First-principles data

DFT (PBE) predicts that yttrium orthoscandate (YScO3) [R-3c] has an average volume per atom of 12.7 A^3/atom.
DFT (PBE) gives In2NAs [P-4m2] an average volume per atom of 22.0 A^3/atom.
DFT (PBE) gives cubic perovskite CsHgF3 (+1% (001) biaxial strain) an average volume per atom of 20.6 A^3/atom. Experimentally, unstrained CsHgF3 (Pm-3m) has a volume of 19.09 Å³/atom (diffraction).
MACE-MPA-0 (machine-learned potential) gives ZrMoN2 [R-3m] an average volume per atom of 11.3 A^3/atom.